Calculated properties

[WC] trigonal Zn₃MgSe₃Te (P3m1): Voigt–Reuss–Hill shear modulus = 22.00 GPa, VRH-averaged elastic modulus E = 58.36 GPa, elastic stiffness constant C11 = 87.57 GPa, elastic stiffness constant C12 = 42.98 GPa, elastic stiffness constant C13 = 34.84 GPa
[PET-OMat-S (machine-learned potential)] monoclinic AlGaIn₃P₅ (Cm): formation energy per atom = -0.34 eV per atom
[HSE06] ScLiO2 (R-3m): computed bandgap energy = 5.21 eV
[PBEsol] rhombohedral ZnCdMgS₃ (R3m), under uniaxial strain of -1% in the [112̄0] direction: lowest ω_opt(Γ) (< 0 if imaginary) = 43.02 cm⁻¹, ⟨ε_∞⟩ = 5.423, long-wavelength refractive index n_∞ averaged over polarisation directions = 2.329
[optB86b-vdW] Cd3Pt4Cu (I4/mmm) (remark: doubtful: it includes the strain energy of another functional's geometry): formation energy per atom = -0.25 eV per atom
[WC] triclinic ZnCu₂GeSe₂STe (P1) (remark: doubtful: it includes the strain energy of another functional's geometry): excess enthalpy over a mechanical mixture of Cm Cu₂ZnGeS₃Te and Cm Cu₂ZnGeSe₃Te = 3.224 meV per atom
[HSE06] trigonal SnMgPbS₃ (P3m1), fixed PbCdSnS₃ cell: computed bandgap energy = 0.76 eV
[r2SCAN+D3(BJ)-ATM] YSc2AlN4 (R-3m), -1.6% biaxial strain in the (10-10) plane: atomic volume = 11.1 Å³/atom
[HISS] MoWV4 (F-43m) (remark: without LO-TO splitting): maximum zone-center phonon frequency (no LO-TO splitting) = 472 cm⁻¹
[HSE06] HfSiO4 (P63mc) (remark: doubtful): formation energy per atom = -3.16 eV per atom [expt.: HfSiO4 (I41/amd): formation enthalpy -2050 kJ/mol, or -3.542 eV/atom (powder, 298 K, drop solution calorimetry)]
[PBEsol] rutile molybdenum(IV) oxide (P4₂/mnm) (remark: without LO-TO splitting): maximum zone-center phonon frequency (no LO-TO splitting) = 618 cm⁻¹ [expt.: MoO2 (monoclinic, P21/c): highest zone-centre phonon 740 cm⁻¹ (film, Raman spectroscopy)]
[rVV10] monoclinic InSiS₃ (C2/m): K_0 = 30 GPa
[PBEsol] trigonal CdMg₃O₄ (P3m1): hole effective mass (harmonic mean over directions) = 1.126 m_0, Voigt–Reuss–Hill shear modulus = 35.24 GPa, VRH-averaged elastic modulus E = 95.74 GPa, elastic stiffness constant C11 = 158.6 GPa, elastic stiffness constant C12 = 90.73 GPa
[HSE12s] tetragonal FeSrN (P4/nmm): computed bandgap energy = 0.00 eV
[SevenNet-l3i5 (machine-learned potential)] monoclinic OsCs₂O₂F₄ (C2/m), under uniaxial strain of -2.4% in the [001] direction: atomic volume = 19.8 Å³/atom
[LDA] hexagonal GaAlAg₂Zr₂ (P6̄m2): average DOS within approximately ±0.4 eV of the Fermi level = 0.650 states/eV per atom
[PET-OMat-S (machine-learned potential)] rhombohedral ZnHf₂N (R3̄m) (remark: without LO-TO splitting): maximum zone-center phonon frequency (no LO-TO splitting) = 524 cm⁻¹
[optB88-vdW+SOC] VMnRu2 (P4/mmm): net magnetization = 0.89 μB/atom
[r²SCAN] orthorhombic diniobium pentoxide (Nb₂O₅) (Fdd2) (remark: doubtful: it relaxed to a cell whose proportions differ from the given one's by over 8%): atomic volume = 22.6 Å³/atom [expt.: Nb2O5 (C2/c): volume 11.91 Å³/atom (diffraction)]
[PBEsol] rhombohedral Pd₃Mo (R3̄m), under +6.75% shear between [11̄00] and [112̄0]: average DOS within approximately ±0.2 eV of the Fermi level = 0.960 states/eV per atom, average band velocity magnitude at E_F = 4.123 10⁵ m/s, strain-induced change in total energy = 10.44 meV per atom, shear stress τ = 3.782 GPa
[HSE06] tetragonal Zn₂GeSiSb₄ (I4̄): formation energy per atom = -0.06 eV per atom
[HSE06] orthorhombic Fe₂RuCoSr₂Si₄ (C222): atomic volume = 17.3 Å³/atom
[r²SCAN] rhombohedral SnY₂MgO₆ (R3̄): hole effective mass (harmonic mean over directions) = 1.787 m_0
[LDA] rhombohedral Zn₂CdMgS₄ (R3m), under uniaxial strain of -2.4% in the [112̄0] direction: computed minimum direct band gap = 1.689 eV